Simulation summary

* BiInSb2Te6 (Cm), sheet, 2 layers: LDA (remark: doubtful) conduction band minimum below the vacuum level 5.00 eV
* WC-type tungsten mononitride: GGA-PBE N(E) within ~0.2 eV of E$_{F}$ 0.528 states/eV per atom, ⟨v$_{F}$⟩ 6.934 10⁵ m/s
* LaAsTe (Pnma): SCAN theoretical electronic gap between occupied and empty levels 0.184 eV
* B11 ZrAg: r²SCAN theoretical band gap 0.00 eV
* AgInCr2O8 (I-4): GGA-PBE (remark: doubtful) theoretical largest gap near E$_{F}$ 0.371 eV, theoretical electronic gap between occupied and empty levels 0.371 eV
* WMoSe$_{4}$ (P$\bar{6}$m2), tungsten-site tantalum, site fraction 1/4: vdW-DF-cx theoretical largest gap near E$_{F}$ 0.683 eV, theoretical electronic gap between occupied and empty levels 0.000 eV; vs measured: Mo0.5W0.5Se2 (monolayer, P63/mmc): optical gap 1.57 eV (monolayer, 300 K, photoluminescence)
* VNbO$_{4}$ (Imm2): PET-OMat-S (machine-learned potential) B$_{0}$ 104 GPa
* TiPt$_{3}$Si$_{4}$ (Pm), neutral missing platinum atom (site 1 of 3), 32-atom cell, chemical potentials of the pure elements: rev-vdW-DF2 (remark: doubtful: it includes the strain energy of another functional's geometry) defect formation energy 1.79 eV